Simulation summary

compound, symmetry, theory, result, experimental value
K₂CuAuCl₆, C2/m, r2SCAN, optical dielectric constant calculated with r2SCAN 19.39, -
YSbO₄, P2/c, HSE06, heat of formation -2.44 eV/atom, -
Ba2ReO4, I4/mmm, HSE06, net magnetization 0.00 μB per atom, -
CsRh₃Se₅, C2/m, r2SCAN+rVV10, heat of formation -0.68 eV/atom, -
O-form P₂O₅, -, r2SCAN, volume 12.7 Å3/atom, volume = 12.45 Å³/atom (diffraction)
CsPSO₆, P1, r2SCAN+rVV10, net magnetization 0.00 μB per atom, -
Na₂TlGa, F4̄3m, r2SCAN, net magnetization 0.00 μB per atom, -
Bi₂Se₃, R3̄c, r2SCAN, heat of formation -0.37 eV/atom, Bi2Se3 (R-3m): formation enthalpy = -139.95 kJ/mol